Computed values

Ga3In5S4Se4 (P1), neutral S_{Se} (site 3 of 4), 32-atom supercell / rVV10 / computed largest energy gap near the Fermi level 0.306 eV / computed HOMO-LUMO gap 0.306 eV
KLaNaNbO5 (P4/nmm), Hf_{Nb}, on 1 of 4 sublattice sites / DFT-HSE06 (remark: doubtful: the cell isn't fully relaxed) / computed largest energy gap near the Fermi level 4.982 eV / computed HOMO-LUMO gap 0.000 eV / total spin moment ms of the cell 1 μ_B / max. atomic spin moment ms 0.097 μ_B
GaIn7P6Sb2 (Cm), Al_{In} (site 4 of 5), on 1 of 14 sublattice sites / DFT-HSE06 / computed largest energy gap near the Fermi level 1.058 eV / computed HOMO-LUMO gap 1.058 eV
NaAgTl2F6 (R3) / r²SCAN+rVV10 / computed largest energy gap near the Fermi level 2.218 eV / computed HOMO-LUMO gap 2.218 eV
InGaZnO4 (R3m), W substituting for Ga, 1 in 4 / DFT-HSE06 (remark: doubtful: the moment doesn't fit the electron count, so bands are partly filled on this k-mesh) / computed largest energy gap near the Fermi level 2.673 eV / computed HOMO-LUMO gap 0.000 eV / total spin moment ms of the cell 2.25 μ_B / max. atomic spin moment ms 1.678 μ_B; vs observed: undoped InGaZnO4 (R-3m): band gap = 3.27 eV (powder, optical gap)
BaO2Zn (Pnma), N_{O} (3-fold site), on 1 of 16 sublattice sites / DSH (remark: doubtful) / computed largest energy gap near the Fermi level 3.462 eV
Cl6OSr4 (P63mc), K_{Sr} (10-fold site), on 1 of 16 sublattice sites / DFT-HSE06 / computed largest energy gap near the Fermi level 4.065 eV / computed HOMO-LUMO gap 1.913 eV / total spin moment ms of the cell 1 μ_B / max. atomic spin moment ms 0.904 μ_B
Ba2InO6Ru (Fm-3m), Hg_{In}, on 1 of 4 sublattice sites / PBE0 (remark: not the ground state) / computed largest energy gap near the Fermi level 1.931 eV / computed HOMO-LUMO gap 0.000 eV / total spin moment ms of the cell 11 μ_B / max. atomic spin moment ms 2.135 μ_B